First-principles data

Compound & Symmetry & System & observed & Functional & Remark & Result \\
\hline
Hf$_{2}$ZrSiO$_{8}$ & I-4m2, #119 & under biaxial strain of -1.5% in the (001) plane & - & PBEsol & - & strain-induced change in total energy 6.536 meV/atom; average in-plane stress (tensile positive) -5.725 GPa \\
Zr$_{3}$GeO$_{8}$ & Pmmm, #47 & +2% uniaxial deformation along [010] & - & HSE06@PBE & - & calculated band gap 3.03 eV \\
ScSb$_{3}$Se$_{2}$Te$_{4}$ & R3m, #160 & - & - & MACE-MPA-0+D3(BJ) (machine-learned potential) & - & modulus of rigidity (Hill average) 17.42 GPa; modulus of elasticity (Hill average) 44.37 GPa; elastic constant C$_{11}$ 64.87 GPa; elastic constant C$_{12}$ 20.28 GPa; elastic constant C$_{13}$ 21.17 GPa; elastic constant C$_{33}$ 43.64 GPa \\
cubic PbTiO$_{3}$ & Pm-3m, #221 & - & - & PBE & doubtful & electron effective mass 0.70 m₀ \\
stishovite (SiO$_{2}$) & - & - & C44 = 258 GPa (single crystal, Brillouin scattering), Poisson's ratio = 0.204 (ultrasonic sound velocities), longitudinal speed of sound = 11.771 km/s (stishovite, single crystal, 298 K, Hill average from single-crystal constants, Brillouin scattering), transverse speed of sound = 7.174 km/s (polycrystal, ultrasonic), Debye temperature = 1183 K (single crystal, from elastic constants, mean sound speed from measured single-crystal elastic constants) & PET-OMAD-S (machine-learned potential) & - & elastic constant C$_{44}$ 236.2 GPa; VRH Poisson's ratio 0.208; isotropic aggregate V$_{P}$ 11.43 km/s; polycrystalline transverse sound velocity 6.935 km/s; Debye temperature Θ$_{D}$ from the average sound velocity 1147 K \\
SbB$_{5}$N$_{6}$ & R32, #155 & - & - & PBE+D3(BJ) & - & ρ 3.447 g/cm³; mean NN distance 1.528 angstrom; lattice parameter a 4.686 angstrom; unit-cell parameter c 19.74 angstrom; mean distance d$_{avg}$ of the 3 nearest atoms from the Sb site 2.072 angstrom \\
NbMo$_{2}$CN$_{2}$ & P-6m2, #187 & - & - & PBE & doubtful: it includes the strain energy of another functional's geometry & formation energy per atom -0.61 eV/atom \\
GaAlN2 & P3m1 & P3m1 order with 33% unlike pairs & - & PBEsol+D3 & doubtful: it includes the strain energy of another functional's geometry & formation energy per atom -1.03 eV/atom \\
Ni2TlSb & Cmc21 & - & - & PBE & - & mean atomic volume 17.4 Å³ per atom \\
Sc$_{2}$CuO$_{4}$ & R3m, #160 & - & - & SevenNet-l3i5 (machine-learned potential) & doubtful: it relaxed to a cell whose proportions differ from the given one's by over 8% & formation energy per atom -2.52 eV/atom \\
MnFe$_{3}$ & P2/m, #10 & shear strain of +1.12% between the [001] and [010] directions & - & LDA (VWN) & - & density of states within about 0.2 eV of the Fermi energy 1.173 states/eV per atom; average Fermi velocity 2.577 10⁵ m/s; spin polarization P close to the Fermi level 36.80 %; largest local spin magnetic moment μ$_{spin}$ 2.064 μB \\
Sb$_{6}$STe$_{8}$ & - & 2D form, +2.4% in-plane biaxial strain & - & AM05 & - & calculated minimum direct band gap 0.658 eV \\
Re2S3Se & P3m1 & - & - & LDA & - & density of states within about 0.2 eV of the Fermi energy 0.765 states/eV per atom; modulus of rigidity (Hill average) 37.49 GPa; modulus of elasticity (Hill average) 92.18 GPa; elastic constant C$_{11}$ 131.0 GPa; elastic constant C$_{12}$ 18.16 GPa; elastic constant C$_{13}$ 35.37 GPa \\
B2 MgSc & - & -1.6% uniaxial deformation along [110] & - & PBE & - & mean atomic volume 23.1 Å³ per atom \\
InVO$_{4}$ & I4$_{1}$/a, #88 & +1.5% uniaxial deformation along [110] & - & mBJ & - & calculated band gap 2.78 eV \\
tetragonal SiS2 & I-42d & -1.5% biaxial strain in the (001) plane & unstrained SiS2 (I-42d): volume = 21.34 Å³/atom (diffraction) & PBE+D3(BJ) & - & mean atomic volume 20.6 Å³ per atom \\
Cu$_{3}$BiPAs$_{2}$ & P-6m2, #187 & - & - & PET-MAD-S 1.6 (machine-learned potential) & - & formation energy per atom 0.59 eV/atom \\
InGaNSb & R3m, #160 & - & - & PBE & - & density of states within about 0.2 eV of the Fermi energy 0.214 states/eV per atom \\
ordered Ba$_{0.5}$Ca$_{0.5}$ZrO$_{3}$ & Fm-3m, #225 & - & - & PBEsol & - & lowest zone-centre optic mode frequency (negative when imaginary) -194.6 cm-1 \\
ordered W$_{0.5}$Mo$_{0.5}$Se$_{2}$ & P-6m2, #187 & lattice parameters set to WMoS$_{4}$ values & unstrained W0.5Mo0.5Se2 (alloy, P63/mmc): smallest direct gap = 1.6 eV (80 K, reflectance) & rSCAN & - & calculated minimum direct band gap 1.568 eV \\
ordered Zn$_{0.5}$Cd$_{0.5}$In$_{2}$Se$_{4}$ & C2, #5 & -1% uniaxial deformation along [001] & - & LDA & - & electron effective mass 0.10 m₀ \\
carobbiite (KF) & - & P = 2.5 GPa & KF (Fm-3m) at ambient pressure: band gap = 10.8 eV & PBE & - & calculated minimum direct band gap 6.587 eV \\
ordered InSe$_{0.5}$S$_{0.5}$ & Amm2, #38 & - & - & rev-vdW-DF2 & - & mean atomic volume 28.4 Å³ per atom \\
rock-salt LaSb & - & P = 2 GPa & LaSb (Fm-3m) at ambient pressure: volume = 34.17 Å³/atom (diffraction) & PET-OMAD-S (machine-learned potential) & - & mean atomic volume 33.0 Å³ per atom \\